Simulation summary

* orthorhombic indium monosulfide (InS) in Pnnm, no. 58, -0.8% (001) biaxial strain: PET-MAD-S 1.6+D3(BJ) (machine-learned potential) volume 23.6 Å^3/atom [experiment: unstrained InS (Pnnm): volume 23.29 Å³/atom (diffraction)]
* roquesite (copper indium sulfide), -3% (100) biaxial strain: r²SCAN volume 20.8 Å^3/atom [experiment: unstrained CuInS2 (I-42d): volume 21.22 Å³/atom (diffraction)]
* Hf3TaC4 in P4/mmm: GGA-PBEsol volume 11.9 Å^3/atom
* LaPdMnGe2 in I-4m2, +2% biaxial strain in the (110) plane: r²SCAN+rVV10 volume 19.8 Å^3/atom
* orthorhombic Al4AsP3 in Pmm2, no. 25: r²SCAN volume 21.1 Å^3/atom
* monoclinic CaSr2BaS4 in P2/m, no. 10: AM05 volume 27.3 Å^3/atom
* rhombohedral scandium(III) sulfide (Sc2S3) in R-3, no. 148, at a pressure of 2 GPa: r²SCAN+D3(BJ) volume 20.8 Å^3/atom
* ScAuO2 in R-3m: LDA volume 13.2 Å^3/atom
* Ga2AlNSb2 in Imm2: HSE06 volume 21.2 Å^3/atom
* Ti3RuCoCu in P4mm: r²SCAN volume 13.9 Å^3/atom
* cubic AlIn7P8 in F-43m, no. 216: PET-MAD-S 1.6+D3(BJ) (machine-learned potential) volume 24.7 Å^3/atom
* rhombohedral InHf2N in R-3m, no. 166: r²SCAN+SOC volume 16.7 Å^3/atom
* ScGa4AlAs6 in P3m1: PET-OMAD-S (machine-learned potential) volume 23.5 Å^3/atom
* AlBP2 in Pmn21, +1.5% uniaxial strain along [100]: PET-OMat-S (machine-learned potential) volume 16.1 Å^3/atom
* orthorhombic SnNa2GeTe4 in Fmm2, no. 42: HSE06 volume 37.4 Å^3/atom
* monoclinic AlCdSiN3 in P21, no. 4: r²SCAN volume 11.3 Å^3/atom